{"compound": "InF3", "space_group": "Pm-3m", "system": "under biaxial strain of -3.6% in the (001) plane, other dimensions fixed", "method": "WC", "theoretical bandgap energy [eV]": 4.3, "measured": "unstrained InF3 (R-3c): band gap = 8.2 eV"}
{"compound": "wurtzite CdTe", "space_group": "P63mc", "method": "PET-OMAD-S (machine-learned potential)", "remark": "without LO-TO splitting", "ω_max(Γ) [cm^-1]": 144, "measured": "CdTe (F-43m): highest zone-centre phonon = 141 cm⁻¹ (Raman scattering)"}
{"compound": "Ru9WTa2", "space_group": "P4/mmm", "system": "under biaxial strain of -1% in the (001) plane", "method": "SevenNet-0 (machine-learned potential)", "average volume per atom [Å^3/atom]": 15}
{"compound": "NbWO4", "space_group": "Cmmm", "method": "PW91", "density of states N(E) averaged over approximately E_F ± 0.2 eV [states/eV per atom]": 0.503}
{"compound": "beta′-CdAg", "method": "MACE-MPA-0 (machine-learned potential)", "remark": "without LO-TO splitting", "ω_max(Γ) [cm^-1]": 121}
{"compound": "BaCsSb4", "space_group": "Pm", "method": "PET-OMat-S (machine-learned potential)", "Hill shear modulus [GPa]": 9.78, "E_Hill [GPa]": 24.94, "Poisson's ratio (Voigt–Reuss–Hill average)": 0.275, "longitudinal wave velocity of the polycrystalline aggregate [km s⁻¹]": 2.496, "S-wave velocity of the polycrystalline material [km s⁻¹]": 1.391, "θ_D^el [K]": 133.2}
{"compound": "Sn7Si", "space_group": "P3m1", "method": "SCAN", "average volume per atom [Å^3/atom]": 33}
{"compound": "TiAgSc2N4", "space_group": "P-6m2", "system": "under biaxial strain of -1.5% in the (0001) plane", "method": "PET-OMAD-S (machine-learned potential)", "energy difference ΔE with respect to the unstrained lattice [meV per atom]": 5.602, "direction-averaged in-plane stress σ_ip (positive for tension) [GPa]": -5.000}
{"compound": "ZnSiN2", "space_group": "R3m", "method": "PBE+D3(BJ)", "second-order elastic constant C13 [GPa]": 90.08, "second-order elastic constant C33 [GPa]": 364.8, "second-order elastic constant C44 [GPa]": 79.25, "Poisson's ratio (Voigt–Reuss–Hill average)": 0.275, "longitudinal wave velocity of the polycrystalline aggregate [km s⁻¹]": 7.941, "S-wave velocity of the polycrystalline material [km s⁻¹]": 4.422}
{"compound": "WSTe", "space_group": "Cm", "system": "-0.8% uniaxial strain parallel to [100]", "method": "LDA", "remark": "doubtful", "electron effective mass m* [mₑ]": 0.54}
{"compound": "GaLuO3", "space_group": "Cm", "method": "GGA-PBEsol", "remark": "without LO-TO splitting", "ω_max(Γ) [cm^-1]": 785}
{"compound": "α-VSO5", "system": "FM state", "method": "GGA-PBEsol", "ΔE_f [eV/atom]": -1.8, "measured": "VSO5 (phase not stated): formation enthalpy = -312.5 kcal/mol (298 K)"}
{"compound": "SnGeBi4Te8", "system": "two-dimensional (2D) nanosheet", "method": "GGA-PBE", "theoretical bandgap energy [eV]": 0.5}
{"compound": "Os2Sc2O7", "space_group": "Fd-3m", "method": "SCAN", "net magnetic moment μ [Bohr magnetons per atom]": 0.4}
{"compound": "rhombohedral TiBaO3", "space_group": "R3m", "system": "under biaxial strain of +3% in the (0001) plane", "method": "GW (G₀W₀@LDA)", "theoretical lowest direct bandgap [eV]": 5.051, "measured": "unstrained TiBaO3 (P4mm): smallest direct gap = 3.05 eV (298 K, optical absorption)"}
{"compound": "GaSc4Y3N8", "space_group": "Pmmm", "method": "GGA-PBEsol", "remark": "without LO-TO splitting", "ω_max(Γ) [cm^-1]": 673}
{"compound": "ZrHf3C3As", "space_group": "Pmmm", "method": "rSCAN", "density of states N(E) averaged over approximately E_F ± 0.2 eV [states/eV per atom]": 0.207}
{"compound": "Al10Co3PtRh", "space_group": "Pm", "method": "r²SCAN", "ΔE_f [eV/atom]": -0.5}
{"compound": "CdIn2", "space_group": "Fm-3m", "method": "GGA-PBE", "density of states N(E) averaged over approximately E_F ± 0.2 eV [states/eV per atom]": 0.396, "Hill shear modulus [GPa]": 4.82, "E_Hill [GPa]": 13.76, "second-order elastic constant C11 [GPa]": 37.35, "second-order elastic constant C12 [GPa]": 28.74, "second-order elastic constant C44 [GPa]": 5.19}
{"compound": "NbTaK2O6", "space_group": "P4/mmm", "method": "AM05", "ΔE_f [eV/atom]": -2.6}
{"compound": "Nb4AsP3", "space_group": "Cm", "system": "+2% biaxial strain in the (001) plane", "method": "MACE-MPA-0 (machine-learned potential)", "average volume per atom [Å^3/atom]": 16}
{"compound": "Ni9Pt2Fe", "space_group": "Cmmm", "system": "under biaxial strain of +3% in the (001) plane", "method": "GGA-PBE", "a-axis lattice constant [angstrom]": 5.284, "b-axis lattice constant [angstrom]": 15.84, "unit-cell parameter c [angstrom]": 3.470, "calculated density [g cm⁻³]": 11.14, "mean nearest-neighbour (NN) spacing [angstrom]": 2.523, "shortest bond length from Fe to its first coordination sphere [angstrom]": 2.487}
{"compound": "W2Ni2Pb4O13", "space_group": "Imm2", "method": "PBE+U", "average volume per atom [Å^3/atom]": 14}
{"compound": "ordered Hf0.4Zr0.6O2", "space_group": "I4/mmm", "method": "GGA-PBE", "a-axis lattice constant [angstrom]": 3.606, "unit-cell parameter c [angstrom]": 25.50, "calculated density [g cm⁻³]": 7.919, "mean nearest-neighbour (NN) spacing [angstrom]": 2.205, "shortest bond length from Zr to its first coordination sphere [angstrom]": 2.212, "longest Zr–neighbour distance in the first coordination sphere [angstrom]": 2.214}